Simulation summary

Formula  Symmetry  Theory  Result  lab value
PbBi2S4  R-3m  PBEsol  average volume per atom 26.2 Å³ per atom  PbBi2S4 (Pnma): volume = 25.19 Å³/atom (diffraction)
YNi3Be2  P6/mmm  PBEsol  electron-phonon resistivity at 300 K along the direction of highest conductivity 6.75 micro-ohm cm; resistivity anisotropy ρ_max/ρ_min 2.73; resistivity due to phonon scattering at 77 K, calculated with Ziman's formula 1.40 micro-ohm cm; phonon-limited temperature coefficient of resistivity α (300 K) 0.41 % per K; τ_Drude(300 K) 17.9 fs; PBEsol plasma energy 4.84 eV  -
ZrBrCl2  Amm2, no. 38  rev-vdW-DF2  average volume per atom 28.1 Å³ per atom  -
K2Li2HfTe4  C2/m, no. 12  r2SCAN  average volume per atom 30.1 Å³ per atom  -